Calculated properties

tetragonal NaLaRu2O6 [I-42m], +1.6% biaxial strain in the (001) plane; DFT-PBE; volume: 12 Å³ per atom
hexagonal SrIn2SbP [P63mc], +1% uniaxial strain along [0001]; DFT-PBE; volume: 31 Å³ per atom
cubic LaZn [Pm-3m]; DFT-PBEsol; volume: 25 Å³ per atom; vs measured: volume 26.37 Å³/atom (diffraction)
beta-Ge3N4 [P63/m], +2% biaxial strain in the (0001) plane; MACE-MPA-0+D3(BJ) (machine-learned potential); volume: 13 Å³ per atom